Simulation summary

At the DFT-LDA level, Cd6Se5Te in R3 (+2% uniaxial strain along [0001]) shows a ΔE vs. the undeformed cell of 2.069 meV per atom and a longitudinal stress in uniaxial tension (+) or compression (−) of 1.281 GPa. According to GW (G0W0 from PBEsol), anatase-type tin dioxide in I41/amd has a calculated VBM–CBM gap of 2.71 eV. Experiment gives SnO2 (P42/mnm) a band gap of 3.6 eV (300 K, optical). According to SevenNet-l3i5 (machine-learned potential), NiAs-type cobalt arsenide has a V/N of 13.8 Å^3/atom. In the lab, CoAs (Cmcm) shows a volume of 13.43 Å³/atom (diffraction). At the DFT (PBE) level, La2NiGaSb4 in P-4m2 shows a density of 7.256 g cm⁻³, a mean nearest-neighbor separation of 2.982 Å, a lattice parameter a of 4.453 Å, a lattice constant c of 10.31 Å and an average nearest-neighbor distance at the 4-coordinate Ga site of 2.736 Å.